DFT results

CoCuFe2 (space group I4/mmm)
functional: PET-OMat-S (machine-learned potential)
shear sound speed (polycrystalline): 2.630 km s⁻¹
Debye characteristic temperature from elastic data: 389.1 K

MgZn2S2Se (space group Imm2)
functional: PBEsol
shear sound speed (polycrystalline): 2.567 km s⁻¹
Debye characteristic temperature from elastic data: 309.1 K

Nb2VRe (space group P2/m)
functional: PBEsol
shear sound speed (polycrystalline): 2.734 km s⁻¹
Debye characteristic temperature from elastic data: 366.4 K

In2N4ScY (space group C2)
functional: PET-OMat-S (machine-learned potential)
shear sound speed (polycrystalline): 3.758 km s⁻¹
Debye characteristic temperature from elastic data: 526.7 K

BaHf2O6Sr (space group Cmmm)
functional: PBEsol
shear sound speed (polycrystalline): 3.572 km s⁻¹
Debye characteristic temperature from elastic data: 490.3 K

ordered Ga0.25Al0.75Sb (space group Amm2)
functional: PBEsol
shear sound speed (polycrystalline): 2.544 km s⁻¹
Debye characteristic temperature from elastic data: 273.7 K

R8 germanium
functional: PET-MAD-S 1.6 (machine-learned potential)
shear sound speed (polycrystalline): 2.715 km s⁻¹
Debye characteristic temperature from elastic data: 324.1 K
experiment: Ge (Fd-3m): transverse speed of sound = 3.1 km/s (293 K); Ge (diamond, Fd-3m): Debye temperature = 378 K (0 K)

zinc-blende Si0.5Sn0.5
functional: PET-OMat-S (machine-learned potential)
shear sound speed (polycrystalline): 2.896 km s⁻¹
Debye characteristic temperature from elastic data: 314.1 K

ordered Ge0.125Si0.875C (space group P3m1)
functional: GFN1-xTB (tight binding)
shear sound speed (polycrystalline): 6.287 km s⁻¹
Debye characteristic temperature from elastic data: 920.9 K

2H-gallium arsenide
functional: LDA
shear sound speed (polycrystalline): 2.852 km s⁻¹
Debye characteristic temperature from elastic data: 335.2 K
experiment: GaAs (F-43m): transverse speed of sound = 3.35 km/s (300 K); GaAs (zinc blende, F-43m): Debye temperature = 348 K (from elastic constants)

AlCNbTi (space group P-6m2)
functional: PET-OMAD-S (machine-learned potential)
shear sound speed (polycrystalline): 4.460 km s⁻¹
Debye characteristic temperature from elastic data: 610.0 K

rutile-type iron(II) fluoride
functional: r2SCAN
shear sound speed (polycrystalline): 2.837 km s⁻¹
Debye characteristic temperature from elastic data: 415.5 K
experiment: Debye temperature = 298 K

nickel monosilicide (space group Pmmn)
functional: r2SCAN
shear sound speed (polycrystalline): 3.503 km s⁻¹
Debye characteristic temperature from elastic data: 519.7 K
experiment: NiSi (Pnma): Debye temperature = 497 K (single crystal, calorimetric, T^3 term of the low-temperature specific heat)

N8Si5Zr (space group Pm)
functional: GFN1-xTB (tight binding)
shear sound speed (polycrystalline): 3.930 km s⁻¹
Debye characteristic temperature from elastic data: 574.1 K

layered hexagonal AlN (space group P63/mmc), started as P63/mmc
functional: PW91
shear sound speed (polycrystalline): 5.993 km s⁻¹
Debye characteristic temperature from elastic data: 921.4 K
experiment: AlN (P63mc): Debye temperature = 1000 K (calorimetric, Debye fit to Cp over wide temperature range); AlN (wurtzite, P63mc): transverse speed of sound = 6333 m/s

LiSbSe2 (space group Cmme)
functional: PET-OMat-S (machine-learned potential)
shear sound speed (polycrystalline): 2.229 km s⁻¹
Debye characteristic temperature from elastic data: 257.9 K

AuTh (space group Cmcm)
functional: r2SCAN
shear sound speed (polycrystalline): 1.312 km s⁻¹
Debye characteristic temperature from elastic data: 149.0 K

Al3As2P (space group P3m1)
functional: PBEsol
shear sound speed (polycrystalline): 3.584 km s⁻¹
Debye characteristic temperature from elastic data: 421.7 K

cubic perovskite sodium magnesium fluoride
functional: PBEsol
shear sound speed (polycrystalline): 3.914 km s⁻¹
Debye characteristic temperature from elastic data: 566.2 K

AlCuNb2 (space group Pmmm)
functional: PBEsol
shear sound speed (polycrystalline): 2.778 km s⁻¹
Debye characteristic temperature from elastic data: 373.1 K

ITa2 (space group C2/m)
functional: PBEsol
shear sound speed (polycrystalline): 2.098 km s⁻¹
Debye characteristic temperature from elastic data: 254.6 K

Al4PAs3 (space group R3m)
functional: PBEsol
shear sound speed (polycrystalline): 3.475 km s⁻¹
Debye characteristic temperature from elastic data: 409.2 K

Sc3InAlN5 (space group C2/c)
functional: PET-OMat-S (machine-learned potential)
shear sound speed (polycrystalline): 4.931 km s⁻¹
Debye characteristic temperature from elastic data: 726.8 K

ordered Sn0.125Si0.875C (space group P3m1)
functional: GFN1-xTB (tight binding)
shear sound speed (polycrystalline): 5.853 km s⁻¹
Debye characteristic temperature from elastic data: 855.7 K